Computed values

DFT (PBEsol) run on rock salt SrS in Fm-3m, #225, biaxially strained by -1.5% in the (001) plane finished: density = 3.837 g/cm³, mean distance to the nearest neighbour = 2.939 Å, shortest distance from Sr to its first shell of neighbours = 2.939 Å, longest distance from Sr to its first shell of neighbours = 2.998 Å, strain normal to the (001) plane = 0.462 %; vs experiment: unstrained SrS (cubic, Fm-3m): density = 3.7 g/cm³ (288 K)
DFT (PBEsol) run on NaCl-type GaTe finished: density = 6.713 g/cm³, mean distance to the nearest neighbour = 2.901 Å, lattice constant a = 5.801 Å, mean distance from the Ga site to its 6 nearest neighbours = 2.901 Å; vs experiment: GaTe (monoclinic, C2/m): density = 5.44 g/cm³
DFT (PBEsol) run on B1 PbSe, biaxially strained by -0.8% in the (001) plane finished: density = 8.509 g/cm³, mean distance to the nearest neighbour = 3.024 Å, shortest distance from Pb to its first shell of neighbours = 3.024 Å, longest distance from Pb to its first shell of neighbours = 3.053 Å, strain normal to the (001) plane = 0.134 %; vs experiment: unstrained PbSe (clausthalite, Fm-3m): density = 8.1 g/cm³ (288 K)
DFT (r2SCAN) run on A15 Ta3Sn finished: density = 14.80 g/cm³, mean distance to the nearest neighbour = 2.725 Å, lattice constant a = 5.295 Å, mean distance from the Ta site to its 14 nearest neighbours = 3.077 Å; vs experiment: a = 5.276 Å (A15)
DFT (PBEsol) run on B2 ScAg in Pm-3m, #221 finished: density = 6.552 g/cm³, mean distance to the nearest neighbour = 2.930 Å, lattice constant a = 3.383 Å, mean distance from the Ag site to its 8 nearest neighbours = 2.930 Å; vs experiment: a = 3.412 Å (CsCl type, 298 K)
DFT (PBEsol) run on Mg4Tl3Ag in Im-3m, #229 finished: density = 7.761 g/cm³, mean distance to the nearest neighbour = 3.052 Å, lattice constant a = 7.048 Å, mean distance from Tl to its 8 nearest neighbours = 3.052 Å, mean distance from Ag to its 8 nearest neighbours = 3.052 Å
DFT (PBEsol) run on WMoSi in F-43m, #216 finished: density = 9.847 g/cm³, mean distance to the nearest neighbour = 2.564 Å, lattice constant a = 5.922 Å, mean distance from the Mo site to its 8 nearest neighbours = 2.564 Å
DFT (PBEsol) run on KNaTe in P4/nmm, #129 finished: density = 3.093 g/cm³, mean distance to the nearest neighbour = 3.237 Å, lattice constant a = 4.969 Å, lattice constant c = 8.249 Å, mean distance from the Na site to its 4 nearest neighbours = 3.113 Å
DFT (PBEsol) run on B1 BaSe, biaxially strained by +0.75% in the (001) plane finished: density = 5.030 g/cm³, mean distance to the nearest neighbour = 3.272 Å, shortest distance from Se to its first shell of neighbours = 3.272 Å, longest distance from Se to its first shell of neighbours = 3.303 Å, strain normal to the (001) plane = -0.209 %; vs experiment: unstrained BaSe (cubic, Fm-3m): density = 5.02 g/cm³ (298 K)
DFT (PBEsol) run on ordered Al0.75In0.25P in P-43m, #215 finished: density = 3.076 g/cm³, mean distance to the nearest neighbour = 2.395 Å, lattice constant a = 5.567 Å, mean distance from In to its 4 nearest neighbours = 2.514 Å, mean distance from Al to its 4 nearest neighbours = 2.378 Å
DFT (PBEsol) run on Li2O in Fm-3m, #225, biaxially strained by -3% in the (001) plane finished: density = 2.186 g/cm³, mean distance to the nearest neighbour = 1.947 Å, shortest distance from Li to its first shell of neighbours = 1.947 Å, longest distance from Li to its first shell of neighbours = 1.947 Å, strain normal to the (001) plane = 0.650 %; vs experiment: unstrained Li2O (fluorite, Fm-3m): density = 2.01 g/cm³ (X-ray)
DFT (PBEsol) run on B2 ZrRu in Pm-3m finished: density = 9.460 g/cm³, mean distance to the nearest neighbour = 2.799 Å, lattice constant a = 3.232 Å, mean distance from the Zr site to its 8 nearest neighbours = 2.799 Å; vs experiment: a = 3.253 Å (diffraction)
DFT (r2SCAN) run on AlGa2N2P in I-4m2, #119 finished: density = 4.610 g/cm³, mean distance to the nearest neighbour = 2.019 Å, lattice constant a = 3.411 Å, lattice constant c = 13.96 Å, mean distance from the Ga site to its 4 nearest neighbours = 2.142 Å
DFT (r2SCAN) run on galena (PbS), biaxially strained by +1.5% in the (001) plane finished: density = 7.260 g/cm³, mean distance to the nearest neighbour = 2.976 Å, shortest distance from S to its first shell of neighbours = 2.976 Å, longest distance from S to its first shell of neighbours = 3.032 Å, strain normal to the (001) plane = -0.379 %; vs experiment: unstrained PbS (cubic, Fm-3m): density = 7.5 g/cm³
DFT (PBEsol) run on fluorite-type LaH2, biaxially strained by -1% in the (001) plane finished: density = 5.390 g/cm³, mean distance to the nearest neighbour = 2.416 Å, shortest distance from H to its first shell of neighbours = 2.416 Å, longest distance from H to its first shell of neighbours = 2.416 Å, strain normal to the (001) plane = 1.156 %; vs experiment: unstrained LaH2 (fcc, Fm-3m): density = 5.14 g/cm³
DFT (PBEsol) run on TiTaCN in P4/mmm, #123 finished: density = 10.40 g/cm³, mean distance to the nearest neighbour = 2.166 Å, lattice constant a = 3.063 Å, lattice constant c = 4.334 Å, mean distance from the Ta site to its 6 nearest neighbours = 2.167 Å